First-principles data

## BaO (barium oxide) (space group I4$_{1}$md)
DFT-r2SCAN results
calculated least direct gap: 2.94 eV
experimental value: BaO (NaCl type, Fm-3m): smallest direct gap = 3.98 eV (single crystal, 2 K, direct gap at X point)

## Mn$_{3}$V$_{3}$O$_{8}$ (space group C2/m)
DFT-r2SCAN results
calculated least direct gap: 0.39 eV

## Hf$_{9}$V$_{11}$Si$_{10}$ (space group Pmm2)
DFT-r2SCAN results
formation energy: -0.75 eV/atom

## Th$_{5}$Bi$_{3}$(10-11) (space group P6$_{3}$/mcm)
r²SCAN+rVV10 results
surface energy: 1.15 J/m2

## CaY4Sb4Te (space group I4/m)
DFT-r2SCAN results
formation energy: -1.47 eV/atom

## Pr2SeS2 (space group Pnma)
HSE06+D3 results
remark: 4f levels left out
calculated band gap: 1.11 eV

## Ac$_{2}$O$_{2}$S (space group P-3m1)
DFT-r2SCAN results
density: 7.77 g/cm³
energy above competing phases: -117 meV/atom
cohesive energy: 6.55 eV/atom

## GaOF (space group Pna2$_{1}$), spin polarisation off
r²SCAN+rVV10 results
formation energy: -2.44 eV/atom

## VMo$_{2}$Si$_{6}$(001) (space group Immm)
DFT-r2SCAN results
surface energy: 2.40 J/m2

## CuBr (copper(I) bromide) (space group Pnma)
HSE06+D3 results
calculated least direct gap: 2.37 eV
calculated band gap with spin-orbit coupling: 2.32 eV
density: 5.64 g/cm³
energy above competing phases: 23 meV/atom
experimental value: CuBr (F-43m): band gap = 3.07 eV (1.6 K); CuBr (sphalerite, F-43m): density = 5.26 g/cm³ (shock-synthesized, metastable contracted cell); CuBr (zinc blende, F-43m): band gap = 3.07 eV (0 K, direct)

## CrMo$_{7}$S$_{14}$ (space group R3)
r²SCAN+rVV10, with faces that a learned potential relaxed and DFT didn't results
formation energy of a 5 nm particle, from slabs that a learned potential relaxed and DFT didn't: -0.762 eV per atom

## IrPt$_{3}$Sn$_{4}$ (space group P-3m1)
DFT-r2SCAN results
bulk modulus: 151 GPa

## KCuS4 (space group C2/c)
DFT-HSE06 results
calculated least direct gap: 2.67 eV
density: 2.55 g/cm³
energy above competing phases: 59 meV/atom

## Pb$_{4}$Pt$_{3}$Sn$_{5}$O$_{24}$(101) (space group P2)
r²SCAN+rVV10 results
remark: may be polar
surface energy: 1.58 J/m2

## MnTi$_{3}$O$_{6}$ (space group R3)
DFT-r2SCAN results
magnetic moment: 0.30 μB/atom

## Sr$_{6}$In$_{2}$NF (space group I4/mmm)
DFT-r2SCAN results
magnetic moment: 0.00 μB/atom

## Na$_{2}$Tl$_{5}$Ag$_{3}$Mg$_{2}$Hg$_{2}$S$_{14}$ (space group C222), neutral Tl vacancy ($\mathrm{V_{Tl}}$), Tl-rich chemical potentials
DFT-r2SCAN results
formation energy: 2.36 eV

## HgBe3I6 (space group R-3)
r²SCAN+rVV10 results
shear modulus: 5 GPa
Young's modulus: 13 GPa

## Mg$_{3}$Hg(SO$_{4}$)$_{4}$(112) (space group P-4m2)
DFT-r2SCAN results
remark: perhaps lowered by a distortion
surface energy: 0.33 J/m2

## Li$_{4}$TiO$_{4}$ (lithium orthotitanate) (space group Cmcm)
DFT-HSE06 results
formation energy: -2.49 eV/atom

## CaRhH3 (space group Pm-3m), (100) surface, another cut
DFT-r2SCAN results
surface energy: 1.44 J/m2

## Be3B2O3N2 (space group R3m)
DFT-r2SCAN results
energy above competing phases: 111 meV/atom

## LaCuOS (lanthanum copper oxysulfide) (space group P4/nmm)
DFT-HSE06 results
calculated band gap: 2.89 eV
experimental value: band gap = 3.1 eV (ZrCuSiAs type, direct)

## Ru$_{8}$CuAl (space group P2/m)
DFT-r2SCAN results
shear modulus: 161 GPa
Young's modulus: 405 GPa